DFT results

DFT (LDA) predicts that A-type Y2O3 (0001) (11.8 Å thick film) has a VBM depth below vacuum of 6.74 eV.

DFT (PBEsol) predicts that AgBiS2 (11-20) in R-3m (6.0 Å thick film) has a γ_surf of 0.66 J/m2.

HSE06@PBE gives ZnSiN2 in R3m a calculated lowest direct bandgap of 2.204 eV.

PBE0 gives a neutral S interstitial in WSSe in P-6m2 (24-atom cell) a calculated maximum gap around the Fermi energy of 1.784 eV and a calculated energy separation between the highest filled and lowest empty states of 1.784 eV. When WSSe (P3m1) is measured, the optical gap is 1.84 eV (film, 1 layer, photoluminescence band centre).

DFT (LDA) predicts that a neutral Ge monovacancy (site 4 of 5) in SnGe5Si2 in R3m (32-atom cell, chemical potentials of the pure elements) (remark: doubtful: it includes the strain energy of another functional's geometry) has a defect formation enthalpy ΔH_f of 3.18 eV.

DFT (PBE) predicts that a neutral Zn monovacancy in ZnSnN2 in R3m (28-site supercell) has a highest spin moment of any atom of 0.320 Bohr magnetons.

DFT (r2SCAN) gives the (11-20) surface of HfVN2 in P-6m2 (7.1 Å film) (remark: doubtful: it includes the strain energy of another functional's geometry) a γ_surf of 1.60 J/m2.

PET-MAD-S 1.6+D3(BJ) (machine-learned potential) predicts that a sheet of InGaSSe in R3m (1L) has a formation energy from the elements of -0.63 eV atom⁻¹.